Computed values

Q: What does r²SCAN give for CaCu4As2 (space group R-3m) (+6.75% shear strain between [0001] and [1-100])?
A: The density of states within about 0.2 eV of the Fermi level is 0.178 states/eV per atom, the energy relative to the unstrained cell is 5.240 meV/atom and the shear stress is 1.604 GPa.

Task: estimate the DFT-LDA result for Pb5Ge3Si2 (space group R3m).
Answer: density of states within about 0.2 eV of the Fermi level 0.400 states/eV per atom

As measured, unstrained Fe3Pt (Pm-3m) has an ordered moment of 2.7 μB (for Fe).
Q: What does SCAN give for L12-ordered Fe3Pt (biaxially strained by +3% in the (111) plane)?
A: The density of states within about 0.2 eV of the Fermi level is 0.633 states/eV per atom, the mean Fermi velocity is 3.832 10⁵ m/s, the spin polarisation near the Fermi level is -63.98 % and the largest spin moment on one atom is 3.057 μB.

Task: estimate the rVV10 result for trigonal ordered ZrS0.5Se0.5Te (space group P3m1, no. 156) (-0.5% [11-20] uniaxial strain).
Answer: density of states within about 0.2 eV of the Fermi level 0.245 states/eV per atom, energy relative to the unstrained cell 0.176 meV/atom and uniaxial stress, positive in tension -0.386 GPa

Task: estimate the DFT-LDA result for hexagonal SrAg5 (space group P6/mmm, no. 191) (biaxially strained by -1.5% in the (11-20) plane).
Answer: density of states within about 0.2 eV of the Fermi level 0.413 states/eV per atom

Q: What does DFT-LDA give for rhombohedral ordered CdSe0.75Te0.25 (space group R-3m, no. 166)?
A: The density of states within about 0.2 eV of the Fermi level is 0.258 states/eV per atom.

Q: What does SCAN give for TiP-type ZrAs (space group P63/mmc)?
A: The density of states within about 0.2 eV of the Fermi level is 0.308 states/eV per atom.

Q: What does GGA-PBEsol give for cubic BaPt4Al (space group F-43m, no. 216)?
A: The density of states within about 0.2 eV of the Fermi level is 0.320 states/eV per atom.